Experiment gives Ru (hcp, P63/mmc) a work function of 4.52 eV (photoelectric). At the r2SCAN meta-GGA level, the Ru (01-12) surface in P63/mmc (surface relaxed with 1×1 periodicity, 15.8 Å slab terminated at a 0.53 Å interplanar gap) shows a vacuum work function of 4.59 eV.
At the r2SCAN+rVV10 level, Cu(111) with 1/4 ML of substitutional Sn in the topmost layer (remark: the added element's arrangement is assumed) shows a vacuum work function of 4.60 eV.
Experiment gives Al (fcc, Fm-3m) a work function of 4.2 eV (photoelectric). According to RPBE on rescaled PBEsol geometries, the (221) surface of Al in Fm-3m (unreconstructed, vicinal to (111)) (remark: not checked against measurements) has a vacuum work function of 3.99 eV.
At the rev-vdW-DF2 level, the (1 1 0) facet of titanium silicide (TiSi) in Pnma (outer planes as cut: Ti/Ti/Si/Si at depths of 0.0/0.5/0.9/1.2 Å, axes: 6.5 × 3.6 × 5.0 Å) (remark: not checked against measurements) shows a vacuum work function of 3.67 eV.
Measurements on IrSi (Pnma) find a work function of 5.08 eV (photoemission in UHV). According to r2SCAN+rVV10//rev-vdW-DF2, the (1 0 1) facet of iridium silicide (IrSi) in Pnma (outer planes as cut: Si/Si/Ir2/Ir at depths of 0.0/0.5/0.7/2.4 Å, axes: 5.6 × 3.3 × 6.3 Å) (remark: not checked against measurements) has a vacuum work function of 5.20 eV.
At the r2SCAN meta-GGA level, the intermetallic Pd2Al3 (0001) surface in P-3m1 (D513 structure, 15.5 Å slab, relaxed in the 1×1 cell, cut between atomic planes 1.50 Å apart, with Al outermost on both sides) shows a vacuum work function of 4.39 eV.
According to r2SCAN+rVV10, Co(2 ML)/Rh(111) (pseudomorphic) (remark: the added element's arrangement is assumed) has a vacuum work function of 4.44 eV.
Experiment gives Ni2Si (Pnma) a work function of 4.94 eV. According to optB88-vdW//rev-vdW-DF2, the (1 0 2) facet of nickel silicide (Ni2Si) in Pnma (outer planes as cut: Ni2/Ni/Ni/Si at depths of 0.0/0.5/0.9/1.1 Å, axes: 5.0 × 3.7 × 7.0 Å) (remark: not checked against measurements) has a vacuum work function of 4.96 eV.
According to rev-vdW-DF2, the intermetallic PtAl2 (1 1 0) surface in Fm-3m (remark: not checked against measurements) has a vacuum work function of 4.68 eV.
At the optB88-vdW//rev-vdW-DF2 level, the (102) surface of RhSi in Pnma (outer planes as cut: Rh/Si/RhSi/Si at depths of 0.0/0.1/0.5/0.8 Å, axes: 5.6 × 3.1 × 6.4 Å) (remark: not checked against measurements) shows a vacuum work function of 5.05 eV.
At the LDA on rescaled PBEsol geometries level, the (3 -1 1) surface of intermetallic NiAl in Pm-3m (unreconstructed, vicinal to Al-ended (100), third lowest-energy edge termination in PBEsol at midway chemical potentials, whose least coordinated atom is Al with 4 neighbours, with 1 more Al atom per period than the crystal and its terraces would have) (remark: not checked against measurements) shows a vacuum work function of 4.52 eV.
When VSi2 (P6222) is measured, the work function is 3.2 eV (298 K). At the optB88-vdW//rev-vdW-DF2 level, the (10-13) facet of vanadium silicide (VSi2) in P6222 (outer planes as cut: Si/Si2/V/Si2 at depths of 0.0/0.3/0.6/0.9 Å) (remark: not checked against measurements) shows a vacuum work function of 4.88 eV.
In the lab, ZrSi2 (Cmcm) shows a work function of 3.95 eV. According to optB88-vdW//rev-vdW-DF2, the (021) surface of ZrSi2 in Cmcm (outer planes as cut: Zr/Zr/Si/Si at depths of 0.0/0.3/0.9/1.3 Å, axes: 3.7 × 14.8 × 3.7 Å) (remark: not checked against measurements) has a vacuum work function of 3.32 eV.
When NiSi (Pnma) is measured, the work function is 4.82 eV. At the RPBE//rev-vdW-DF2 level, the (0 0 1) facet of nickel silicide (NiSi) in Pnma (outer planes as cut: Ni/Ni/Si/Si at depths of 0.0/0.7/1.3/2.2 Å, axes: 5.2 × 3.4 × 5.6 Å) (remark: not checked against measurements) shows a vacuum work function of 4.03 eV.
At the RPBE//rev-vdW-DF2 level, the (102) surface of Al3Ti in I4/mmm (axes: 3.8 × 3.8 × 8.6 Å) (remark: not checked against measurements) shows a vacuum work function of 3.89 eV.
According to LDA on rescaled PBEsol geometries, the intermetallic Al3Sc (2 4 3) surface (L12 structure, unreconstructed, vicinal to (111), second lowest-energy edge termination in PBEsol at midway chemical potentials, whose least coordinated atom is Al with 6 neighbours, with 0.33 fewer Sc atoms per period than the crystal and its terraces would have) (remark: not checked against measurements) has a vacuum work function of 4.50 eV.
According to optB88-vdW//rev-vdW-DF2, the (1 0 0) facet of rhodium silicide (Rh2Si) in Pnma (outer planes as cut: Rh/Rh/Rh/Si at depths of 0.0/0.3/1.0/1.3 Å, axes: 5.5 × 3.9 × 7.4 Å) (remark: not checked against measurements) has a vacuum work function of 4.61 eV.
At the rev-vdW-DF2 level, the intermetallic Mo3Al (1 1 0) surface in Pm-3n (outer planes as cut: Mo2/Mo2/Al2/Mo2 at depths of 0.0/0.9/1.8/2.6 Å) (remark: not checked against measurements) shows a vacuum work function of 4.66 eV.
As measured, CoSi (P213) has a work function of 4.87 eV (polycrystal). At the RPBE//rev-vdW-DF2 level, the (2 0 1) facet of cobalt silicide (CoSi) in P213 (outer planes as cut: Co/Si/Si/Si at depths of 0.0/0.2/0.4/0.8 Å) (remark: not checked against measurements) shows a vacuum work function of 4.42 eV.
According to r2SCAN+rVV10, Mo(110) with 1/4 ML of substitutional Mn in the topmost layer (remark: the added element's arrangement is assumed) has a vacuum work function of 4.63 eV.
According to DFT (PBEsol), the (5 5 -1) surface of intermetallic RuAl in Pm-3m (unreconstructed vicinal with (110) terraces, minimum-energy edge termination in PBEsol with chemical potentials halfway between their limits, least coordinated site 7-coordinate Al, 0.5 extra Al per repeat compared with bulk and terraces) (remark: not checked against measurements) has a vacuum work function of 4.75 eV.
In the lab, Al3Ta (phase not stated) shows a work function of 3 eV (1500 K, approximate). According to RPBE//rev-vdW-DF2, the intermetallic Al3Ta (0 0 1) surface in I4/mmm (outer planes as cut: AlTa/Al2/AlTa/Al2 at depths of 0.0/2.1/4.3/6.4 Å, axes: 3.8 × 3.8 × 8.6 Å) (remark: not checked against measurements) has a vacuum work function of 4.29 eV.
In experiments on CoSi2 (Fm-3m), the work function is 4.77 eV (photoemission in ultrahigh vacuum). At the RPBE//rev-vdW-DF2 level, the (331) surface of CoSi2 in Fm-3m (outer planes as cut: Si/Co/Si/Si at depths of 0.0/0.3/0.6/1.2 Å) (remark: not checked against measurements) shows a vacuum work function of 4.78 eV.
When ZrAl3 (phase not stated) is measured, the work function is 3.31 eV (1400 K, approximate). According to rev-vdW-DF2, the (001) surface of ZrAl3 in I4/mmm (outer planes as cut: Al2/Al/Zr/Al2 at depths of 0.0/2.2/2.3/4.3 Å, axes: 4.0 × 4.0 × 17.3 Å) (remark: not checked against measurements) has a vacuum work function of 4.34 eV.
According to r2SCAN+rVV10 on rescaled PBEsol geometries, the (1 1 -1) surface of molybdenum silicide (MoSi2) (C11b structure, unreconstructed, vicinal to (110), second lowest-energy edge termination in PBEsol at midway chemical potentials, whose least coordinated atom is Si with 5 neighbours, stoichiometric) (remark: not checked against measurements) has a vacuum work function of 4.51 eV.
In experiments on PtSi (Pnma), the work function is 5.4 eV (approximate mid-value of reported values). At the optB88-vdW//rev-vdW-DF2 level, the (011) surface of PtSi in Pnma (outer planes as cut: Pt2/Pt2/Si2/Si2 at depths of 0.0/0.4/1.2/2.2 Å, axes: 5.7 × 3.6 × 6.0 Å) (remark: not checked against measurements) shows a vacuum work function of 5.23 eV.
At the RPBE level, Ta(110) with Mg in a quarter of its top layer (remark: the added element's arrangement is assumed) shows a vacuum work function of 4.15 eV.
At the DFT (PBEsol) level, V(110) shows a vacuum work function of 4.88 eV.
According to LDA on rescaled PBEsol geometries, the (1 1 3) facet of nickel silicide (NiSi2) (CaF₂ structure, non-reconstructed, cut off-axis from (111), complete Si–Ni–Si sandwich atop each terrace, step-edge termination with the third lowest PBEsol energy midway between the Si-rich and Ni-rich limits, fewest neighbors on Ni (4), 1 fewer Si per edge repeat than bulk and terraces account for) (remark: not checked against measurements) has a vacuum work function of 4.67 eV.
At the r2SCAN on r2SCAN+rVV10 geometries level, W(110)-(2×1)-O (θ = 1/2, 3-fold hollow sites) shows a vacuum work function of 5.08 eV.
In experiments on Pt2Si (I4/mmm), the work function is 5.6 eV. According to RPBE//rev-vdW-DF2, the (1 0 1) facet of platinum silicide (Pt2Si) in I4/mmm (outer planes as cut: Pt/Pt/Si/Pt at depths of 0.0/1.7/2.5/3.3 Å, axes: 4.0 × 4.0 × 6.0 Å) (remark: not checked against measurements) has a vacuum work function of 4.27 eV.
Experiment gives TaSi2 (P6222) a work function of 4.71 eV (298 K). According to optB88-vdW//rev-vdW-DF2, the (11-20) facet of tantalum silicide (TaSi2) in P6422 (outer planes as cut: Si2/Ta2Si2/TaSi2/Si2 at depths of 0.0/0.1/1.3/2.4 Å) (remark: not checked against measurements) has a vacuum work function of 4.42 eV.